{"formula": "Cr1 Fe2 Rh1", "sg": "I4/mmm, #139", "xc": "PBEsol+DMFT", "max. long-lived d moment (PM state) [μB]": 0.930, "largest instantaneous d-shell moment m_inst [μB]": 2.244, "m*/m_band": 2.038}
{"formula": "Ge1 Sn1", "sg": "P-6m2, #187", "case": "under uniaxial strain of -2% in the [0001] direction", "xc": "DFT (r2SCAN)", "volume [Å3/atom]": 28.4}
{"formula": "La2GaTe", "sg": "R-3m", "xc": "PET-MAD-S 1.6 (machine-learned potential)", "incompressibility [GPa]": 51}
{"formula": "N1 Nb1 O2 Sr1", "sg": "I4cm, #108", "case": "uniaxial strain ∥ [110]: +1%, transverse dimensions constant", "experiment": "unstrained N1 Nb1 O2 Sr1 (alloy, I4/mcm): band gap = 1.9 eV (optical absorption edge)", "xc": "hybrid DFT (HSE06)", "calculated band-gap energy [eV]": 2.75}
{"formula": "Cu1 Nb1 Ti2", "sg": "Fm-3m, #225", "xc": "HISS+SOC", "volume [Å3/atom]": 15.5}
{"formula": "Ba3 Cu2 O5 Sc2 Te2", "sg": "I4/mmm, #139", "xc": "HISS", "average electron effective mass [m₀]": 0.34}
{"formula": "CdBi3N", "sg": "Pm-3m", "xc": "optB88-vdW", "formation energy [eV per atom]": 0.51}
{"formula": "Ni1 Si2", "sg": "Fm-3m, #225", "case": "+2.4% equibiaxial strain in (111)", "xc": "DFT (LDA)", "remark": "without LO-TO splitting", "highest phonon wavenumber at q = 0 (without LO–TO splitting) [1/cm]": 337}
{"formula": "B1 Pd2", "sg": "Pnnm, #58", "case": "-3.6% equibiaxial strain in (100)", "xc": "DFT (r2SCAN)", "electronic DOS in a window of about ±0.2 eV centered on the Fermi energy [states/eV per atom]": 0.250, "elastic strain energy [meV/atom]": 18.10, "avg. in-plane stress (+ = tension) [GPa]": -6.626}
{"formula": "F6 W1 Yb1", "sg": "Fm-3m, #225", "xc": "DFT (PBEsol)", "remark": "doubtful: the average over energy may be far from the value at the Fermi level itself, and can even change the other way", "electronic DOS in a window of about ±0.2 eV centered on the Fermi energy [states/eV per atom]": 1.796}
{"formula": "S2 Se1 Te1 Zr2", "sg": "P3m1, #156", "case": "+1.5% equibiaxial strain in (0001)", "xc": "DFT (LDA)", "electronic DOS in a window of about ±0.2 eV centered on the Fermi energy [states/eV per atom]": 0.260, "elastic strain energy [meV/atom]": 4.594, "avg. in-plane stress (+ = tension) [GPa]": 2.025}
{"formula": "In1 P1 S1", "sg": "P21/m, #11", "xc": "DFT (PBEsol)", "GH [GPa]": 33.67, "polycrystalline Young's modulus (Hill) [GPa]": 86.67, "Poisson's ratio (Voigt–Reuss–Hill average)": 0.287, "longitudinal acoustic velocity (polycrystalline average) [km s⁻¹]": 4.780, "transverse acoustic velocity vT in polycrystalline form [km s⁻¹]": 2.612, "elastic Debye temperature θD [K]": 319.8}
{"formula": "Au2 Mg1 Sc1 Y1", "sg": "I-4m2, #119", "xc": "DFT (r2SCAN)", "volume [Å3/atom]": 22.3}
{"formula": "Hf1 S1 Se1", "sg": "P3m1, #156", "case": "-2% equibiaxial strain in (0001)", "xc": "r2SCAN+D3(BJ)", "calculated Eg^dir [eV]": 1.215}
{"formula": "Bi1 Nb1 O4", "sg": "Cmc21, #36", "xc": "DFT (r2SCAN)", "formation energy [eV per atom]": -2.28}
{"formula": "Cr1 Ta4 W1", "sg": "P4/mmm, #123", "xc": "DFT (r2SCAN)", "remark": "without LO-TO splitting", "highest phonon wavenumber at q = 0 (without LO–TO splitting) [1/cm]": 237}
{"formula": "C1 Ge3 Sn2 V2", "sg": "Pmm2, #25", "xc": "hybrid DFT (HSE06)", "remark": "doubtful: the cell isn't fully relaxed", "electronic DOS in a window of about ±0.2 eV centered on the Fermi energy [states/eV per atom]": 0.429, "spin polarisation near the Fermi level [%]": 2.09, "largest local magnetic moment (spin contribution) [μB]": 2.356}
{"formula": "Ge2 Nb1", "sg": "I4/mmm, #139", "xc": "hybrid DFT (HSE06)", "elastic stiffness constant C13 [GPa]": 84.17, "elastic stiffness constant C33 [GPa]": 334.4, "elastic stiffness constant C44 [GPa]": 160.8, "Poisson's ratio (Voigt–Reuss–Hill average)": 0.198, "longitudinal acoustic velocity (polycrystalline average) [km s⁻¹]": 6.246, "transverse acoustic velocity vT in polycrystalline form [km s⁻¹]": 3.834}
{"formula": "Au1 Ba2 In1 O4", "sg": "P4/mmm, #123", "xc": "MACE-MPA-0 (machine-learned potential)", "volume [Å3/atom]": 19.1}
{"formula": "Al1 Ga1 Hg1 Se1 Te3", "sg": "P1, #1", "xc": "DFT (PBEsol)", "frequency of the lowest Γ-point optical mode (negative values denote imaginary frequencies) [1/cm]": 40.55}
{"formula": "Li1 S2 Y1", "sg": "P-3m1, #164", "xc": "sX-LDA", "calculated band-gap energy [eV]": 2.35}
{"formula": "Nd2W2O9", "sg": "P-1", "xc": "MACE-MPA-0+D3(BJ) (machine-learned potential)", "incompressibility [GPa]": 109}
{"formula": "Al4 As1 Bi2 Sb1", "sg": "P2/m, #10", "case": "at 1 GPa", "xc": "DFT (PBEsol)", "electronic DOS in a window of about ±0.2 eV centered on the Fermi energy [states/eV per atom]": 0.429}
{"formula": "Ge1 H3 Na1", "sg": "R3m, #160", "xc": "vdW-DF-cx", "calculated Eg^dir [eV]": 2.337}